Compound; Space group; System; Functional; Remark; Result; experiment
PtGaGe; F-43m; (110) surface plane, 4.2 Å film; v2-sregTM; -; density of electronic states g(E) within roughly 0.2 eV on either side of the Fermi level 0.386 states/eV per atom; -
BiAlB2O6; C2; -; DFT-HSE06; -; "computed largest Eg near the Fermi energy 5.637 eV; computed highest occupied to lowest unoccupied eigenvalue gap 5.637 eV"; -
ordered Y2AgIn0.5Ga0.5; R-3m; (11-20) surface plane, 5.1 Å film; DFT-HSE06; -; work function Φ 3.51 eV; -
chalcopyrite AgInS2; I-42d; Rh substituting for In, 1 in 8; DFT (LDA); doubtful: the moment doesn't fit the electron count, so bands are partly filled on this k-mesh; computed highest occupied to lowest unoccupied eigenvalue gap 0.000 eV; -
Ta5Ru3; P4/mmm; -; r2SCAN+SOC; -; density of electronic states g(E) within roughly 0.4 eV on either side of the Fermi level 0.958 states/eV per atom; -
MgAg2Zn; P4/mmm; -; WC; -; mean atomic volume 16.3 A^3/atom; MgAg2Zn (Fm-3m): volume 16.78 Å³/atom (diffraction)
MgZn6S7; R3m; -; DFT-r2SCAN; -; "cell parameter a 3.834 angstrom; cell length c 65.99 angstrom"; -
Nb2Ir2In; P4/mbm; (100) surface plane, 7.7 Å film; DFT (LDA); -; work function Φ 4.55 eV; -
ordered Mg0.25Cd0.5Hg0.25Te; P3m1; -; N12-SX; -; computed smallest direct gap 1.075 eV; -
Ir2Ni; Immm; (100) surface, 12.1 Å film; EV93; -; work function Φ 4.33 eV; -
MgPd2As; Pnma; -; PET-MAD-S 1.6 (machine-learned potential); without LO-TO splitting; highest-frequency Γ mode without LO–TO splitting 255 cm-1; -
Pt7Cu; Fm-3m; Fe substituting for Cu (Fe_{Cu}), 1 in 4; DFT-PBEsol; -; "spin polarization near EF -5.73 %; largest local spin magnetic moment μ_spin 3.385 Bohr magnetons"; -